We ran DFT-r2SCAN on Ni$_4$ZrHfB$_4$ (space group Cmmm, #65) and found that its mean density of states in a window of roughly ±0.4 eV centred on E$_F$ is 0.523 states/eV per atom, its Γ-point frequency of the computational cell's topmost phonon branch is 691.2 cm^-1 and its ΔE$_{mix}$ vs. I4/mmm HfNi$_2$B$_2$ and I4/mmm ZrNi$_2$B$_2$ is 0.561 meV/atom.
We ran DFT-r2SCAN on Al$_6$RhNi$_3$Nb$_2$ (space group I4mm, #107) and found that its formation enthalpy is -0.6 eV atom⁻¹.
We ran DFT-PBEsol on Mo$_4$RuNb$_2$ (space group R3m, #160) and found that its electron-phonon resistivity at 300 K is 30 uOhm cm.
We ran DFT-r2SCAN on AlPd$_2$Ta (space group P4/mmm, #123) and found that its mean density of states in a window of roughly ±0.2 eV centred on E$_F$ is 0.589 states/eV per atom and its Fermi-surface average of v$_F$ is 5.539 10⁵ m/s.
We ran DFT-PBEsol on AlZnCuSe$_3$ (space group Cm, #8) and found that its K$_0$ is 70 GPa.
When Mg2Zn3Al (space group R-3m) is calculated with vdW-DF2, the mean density of states in a window of roughly ±0.4 eV centred on E$_F$ is 0.373 states/eV per atom.
When brookite TiO2 (space group Pbca) (+4.5% shear strain between [100] and [001]) is calculated with DFT-PBEsol, the strain energy E$_s$ is 7.001 meV/atom and the τ is 4.679 GPa.
We ran TPSS on AlMo$_2$Ti (space group F$\bar{4}$3m, #216) and found that its mean density of states in a window of roughly ±0.2 eV centred on E$_F$ is 1.068 states/eV per atom and its Fermi-surface average of v$_F$ is 2.458 10⁵ m/s.
We ran DFT-r2SCAN on Al$_2$Ga$_3$InSb$_6$ (space group Pmm2, #25) and found that its density is 5.095 g/cc, its mean NN distance is 2.678 Å, its a is 4.400 Å, its lattice constant b is 13.21 Å, its length of lattice vector c is 6.217 Å and its mean Sb-site bond distance (CN = 4) is 2.695 Å.
When Al$_2$K$_2$Se$_3$S (space group P1, #1) is calculated with WC, the formation enthalpy is -1.2 eV atom⁻¹.
When SnScIO$_6$ (space group P312, #149) is calculated with DFT-PBEsol, the volume per atom is 14 Å³ per atom.
We ran DFT-PBEsol on Pt$_2$Ta (space group Cmcm, #63) (+1.5% shear deformation between [001] and [100]) and found that its lowest optical-branch frequency at the BZ center (negative for an imaginary mode) is 60.93 cm^-1.
When ScKO$_2$ (space group P6$_3$/mmc, #194) (in the KLuO$_2$ lattice) is calculated with DFT-HSE06, the calculated energy gap is 5.3 eV.
When CaC$_2$N$_2$SeS (space group P$\bar{1}$, #2) is calculated with DFT-HSE06, the mean Se NN distance is 1.775 Å.
When In5P2As3 (space group I-4m2) is calculated with r2SCAN+D3(BJ)-ATM, the volume per atom is 27 Å³ per atom.
We ran DFT-HSE06 on GaCu$_5$ (space group Cmmm, #65) (+2% (001) biaxial strain) and found that its volume per atom is 12 Å³ per atom.
When NbCoPdSi2 (space group I-4m2) is calculated with DFT-PBEsol, the calculated energy gap is 0.0 eV.
When PtNa$_2$P$_2$ (space group Cmcm, #63) is calculated with DFT-HSE06 (remark: doubtful: it includes the strain energy of another functional's geometry), the formation enthalpy is -0.6 eV atom⁻¹.
We ran SevenNet-0 (machine-learned potential) on zinc-blende beryllium oxide (+2% (110) biaxial strain) and found that its volume per atom is 7 Å³ per atom. In experiments on unstrained BeO (P63mc), the volume is 6.90 Å³/atom (diffraction).
We ran PET-OMAD-S (machine-learned potential) on TaW3N4 (space group Amm2) and found that its G$_{Hill}$ is 142.4 GPa, its Hill Young's modulus E$_H$ is 376.3 GPa, its Hill-averaged Poisson ratio is 0.322, its polycrystalline longitudinal sound velocity is 5.822 km s⁻¹, its polycrystalline shear wave velocity is 2.986 km s⁻¹ and its elastic-constant Debye temperature T$_D$ is 458.4 K.
We ran DFT-PBEsol on Hg$_5$BeSe$_4$Te$_2$ (space group P3m1, #156) and found that its G$_{Hill}$ is 10.64 GPa, its Hill Young's modulus E$_H$ is 29.76 GPa, its C11 is 56.28 GPa, its C12 is 44.88 GPa, its C13 is 36.74 GPa and its C33 is 93.94 GPa.
When Ag3Cu (space group Pmm2) is calculated with DFT-HSE06, the mean density of states in a window of roughly ±0.2 eV centred on E$_F$ is 0.228 states/eV per atom, the Fermi-surface average of v$_F$ is 12.78 10⁵ m/s, the G$_{Hill}$ is 28.07 GPa, the Hill Young's modulus E$_H$ is 76.57 GPa, the Hill-averaged Poisson ratio is 0.364 and the polycrystalline longitudinal sound velocity is 3.668 km s⁻¹.
When Ta$_4$CP$_2$N (space group P$\bar{3}$m1, #164) is calculated with HSE12, the calculated energy gap is 0.0 eV.
When magnetite (iron(II,III) oxide) (space group Fd$\bar{3}$m, #227) (uniaxial strain ∥ [001]: +3%) is calculated with SevenNet-0 (machine-learned potential), the volume per atom is 11 Å³ per atom. Experimentally, unstrained Fe3O4 (Fd-3m) has a volume of 10.57 Å³/atom (diffraction).
We ran DFT-r2SCAN on CoFeSi$_4$ (space group I422, #97) and found that its mean density of states in a window of roughly ±0.4 eV centred on E$_F$ is 0.524 states/eV per atom and its Γ-point frequency of the computational cell's topmost phonon branch is 444.9 cm^-1.
When Sc2HfCu (space group P4/mmm) (+1% uniaxial strain along [001]) is calculated with BEEF-vdW, the mean density of states in a window of roughly ±0.2 eV centred on E$_F$ is 1.112 states/eV per atom, the Fermi-surface average of v$_F$ is 2.579 10⁵ m/s, the strain energy E$_s$ is 0.473 meV/atom and the uniaxial stress (tension positive) is 0.775 GPa.
When Ca2PtInN (space group P4/mmm) is calculated with PET-OMat-S (machine-learned potential), the C11 is 82.43 GPa, the C12 is 8.26 GPa, the C13 is 67.88 GPa, the C33 is 208.8 GPa and the C44 is 39.99 GPa.
When In$_3$Zn$_3$Co$_3$Zr$_2$Hf (space group Imm2, #44) (+1.5% (001) biaxial strain) is calculated with HSEsol, the volume per atom is 16 Å³ per atom.
We ran SevenNet-l3i5 (machine-learned potential) on Al$_2$InGaO$_6$ (space group P$\bar{3}$m1, #164) and found that its C44 is 109.9 GPa, its Hill-averaged Poisson ratio is 0.304, its polycrystalline longitudinal sound velocity is 7.627 km s⁻¹, its polycrystalline shear wave velocity is 4.048 km s⁻¹ and its elastic-constant Debye temperature T$_D$ is 613.7 K.
When ScPt5Si (space group P4/mmm) is calculated with DFT-r2SCAN, the formation enthalpy is -1.0 eV atom⁻¹.
We ran DFT (LDA) on PdSrF$_6$ (space group Fm$\bar{3}$m, #225) (+1% (001) biaxial strain) and found that its strain energy E$_s$ is 1.378 meV/atom and its mean biaxial stress (tension positive) is 1.563 GPa.
When BaSrSe2O6 (space group R-3) is calculated with r2SCANh+SOC, the volume per atom is 18 Å³ per atom.